r²SCAN run on Sn3Ti3Sc2 in P63/mcm finished: bulk modulus B0 = 85 GPa
r²SCAN+U run on Ta5V7O24 in Pm finished: bulk modulus B0 = 223 GPa
r²SCAN run on Ti5MgB4N4 in R-3m finished: bulk modulus B0 = 251 GPa
r²SCAN+rVV10 run on Ga4AuAg3Te8 in P2221 finished: bulk modulus B0 = 51 GPa
r²SCAN+U run on Cu3NaO2 in R-3m finished: bulk modulus B0 = 74 GPa
LDA run on IrRhHfLu in F-43m finished: bulk modulus B0 = 190 GPa
r²SCAN+rVV10 run on Al3SbTe3 in Amm2 finished: bulk modulus B0 = 31 GPa
r²SCAN run on Ca2LaInTe4 in I4/mmm finished: bulk modulus B0 = 38 GPa
r²SCAN run on chromium diantimonide in C2/c finished: bulk modulus B0 = 49 GPa [lab value: CrSb2 (I4/mcm): bulk modulus 77 GPa (synchrotron powder XRD in a diamond anvil cell)]
r²SCAN run on Mo2VTiCu2O12 in P1 finished: bulk modulus B0 = 141 GPa
r²SCAN run on Ti3GeN2 in P63/mmc finished: bulk modulus B0 = 210 GPa
r²SCAN+rVV10 run on ordered In0.5Ga0.5HfNCl in P-3 finished: bulk modulus B0 = 48 GPa
r²SCAN+rVV10 run on LiBaP in P63/mmc finished: bulk modulus B0 = 43 GPa
r²SCAN+rVV10 run on Rh2SiSe3 in Pm finished: bulk modulus B0 = 139 GPa
r²SCAN run on Sc3B4O in R-3m finished: bulk modulus B0 = 194 GPa
r²SCAN run on B8 beryllium selenide finished: bulk modulus B0 = 93 GPa [lab value: BeSe (zincblende, F-43m): bulk modulus 92 GPa]